Computed values

We ran LAK on HfTiSe4 (Pc) and found that its hole mass (harmonic mean over directions) is 1.050 m_e. When A15 Mo3Ge is calculated with PBE, the density is 9.796 g/cm³, the mean distance to the nearest neighbour is 2.554 Å, the lattice constant a is 4.963 Å and the mean distance from the Mo site to its 14 nearest neighbours is 2.884 Å. Measurements on Mo3Ge (Pm-3n) find a density of 9.7 g/cm³ (cubic) and a = 4.933 Å (A15). When monoclinic HfO2 (P21/c) is calculated with GW (G0W0@PBE), the calculated band gap is 5.65 eV. In experiments on it, the band gap is 5.7 eV (monoclinic). When HfGeO4 (Cmmm) (+1.5% biaxial strain parallel to (001)) is calculated with LDA, the energy relative to the unstrained cell is 5.921 meV/atom and the mean in-plane stress, positive in tension is 6.135 GPa. We ran PET-OMat-S (machine-learned potential) on Sc2CuSiN4 (P-6m2) and found that its energy of formation is -0.75 eV per atom. When hexagonal CdSe is calculated with PBE, the elastic constant C33 is 74.59 GPa, the elastic constant C44 is 12.71 GPa, the Poisson's ratio (Hill average) is 0.353, the longitudinal speed of sound in a polycrystal is 3.501 km/s, the transverse speed of sound in a polycrystal is 1.669 km/s and the elastic Debye temperature is 179.8 K. When it is measured, the C33 is 84.51 GPa (single crystal, 298 K), the C44 is 13.2 GPa (at room temperature, on a single crystal), the Poisson's ratio is 0.37, the longitudinal speed of sound is 3.86 km/s (single crystal, 300 K, piezoelectrically active mode), the transverse speed of sound is 1.54 km/s (single crystal, 300 K, piezoelectrically active shear mode) and the Debye temperature is 180 K. When cubic BaTiO3 (Pm-3m) is calculated with GW (G0W0@PBE), the calculated band gap is 3.03 eV. In experiments on BaTiO3 (Pm-3m), the band gap is 3.41 eV (thermal gap from high-temperature equilibrium conductivity (above 600 C), conductivity minimum vs PO2). We ran PBE on Ag5CuSn2 (Pm) and found that its density of states within about 0.2 eV of the Fermi level is 0.276 states/eV per atom. We ran HSE06 on wurtzite InN (P63mc) (+3% uniaxial strain along [0001], other dimensions held) and found that its calculated band gap is 0.19 eV. When unstrained InN (wurtzite, P63mc) is measured, the band gap is 0.69 eV (0 K). When MnFePt2Ni4 (Pmmm) is calculated with LDA, the net moment is 1.12 μB per atom. When PbSnZnS3 (I4mm) is calculated with PET-OMAD-S (machine-learned potential) (remark: without LO-TO splitting), the top optical phonon is 322 cm⁻¹. When wurtzite AlAs (P63mc) (+3% biaxial strain in the (0001) plane) is calculated with rev-vdW-DF2, the volume is 24.6 Å³ per atom. When unstrained AlAs (F-43m) is measured, the volume is 22.67 Å³/atom (diffraction).